Computed values

Crystal & Space group & System & lab value & Functional & Atomic volume [Å3/atom] \\
\hline
Cu6ZnGa3 & P2_1/m & - & - & r2SCAN & 13 \\
Mg8Hg3PdS12 & P1 & - & - & r2SCAN & 23 \\
lithium zirconium nitride (Li2ZrN2) & P-3m1 & - & - & LDA & 10 \\
TiSn7O16 & R-3 & - & - & r²SCANh & 11 \\
Sc9Te2 & Cmc2_1 & - & - & r²SCAN+rVV10 & 24 \\
Ba2Ca2(PO4)2(SeO3) & P2_1/c & - & - & r2SCAN & 16 \\
Sr2MgGa3 & Cm & - & - & r2SCAN & 25 \\
Be2Ge2AsP3 & C2 & - & - & r²SCAN+rVV10 & 18 \\
Sc24Al40O95S & P1 & - & - & r2SCAN & 10 \\
HfPd6Ge & P4/mmm & - & - & r2SCAN & 15 \\
calcium titanate (CaTiO3) & Amm2 & - & CaTiO3 (Pnma): volume 11.18 Å³/atom (diffraction) & HSE06 & 11 \\
Fe48CuSn15 & Fmm2 & - & - & r2SCAN & 14 \\
K2AuBi & Cmcm & - & - & r²SCAN+rVV10 & 34 \\
aragonite-type strontium carbonate & - & - & volume 12.76 Å³/atom (diffraction) & HSE06 & 13 \\
Y4GaTe3 & Cmmm & - & - & r2SCAN & 29 \\
hexagonal antiperovskite NaBa3N & - & - & - & r2SCAN & 44 \\
Al2BiP & P-4m2 & - & - & r2SCAN & 26 \\
orthorhombic ZnGeN2 & Pna21 & no spin & ZnGeN2 (Pna21): volume 11.40 Å³/atom (diffraction) & r²SCANh & 11 \\
Cu2MgSiSe3S & Pmn2_1 & - & - & r²SCAN+rVV10 & 21 \\
BaHf4N6 & Cmcm & - & - & r2SCAN & 14 \\
AuInSe2 & I-42m & - & - & r2SCAN & 29 \\
Ta2Nb & P-3m1 & - & - & r2SCAN & 18 \\
ErPd2Si2 & I4/mmm & - & volume 16.34 Å³/atom (diffraction) & r2SCAN & 17 \\
LiGaI3 & P2_1/m & - & volume 34.32 Å³/atom (diffraction) & r²SCAN+rVV10 & 34 \\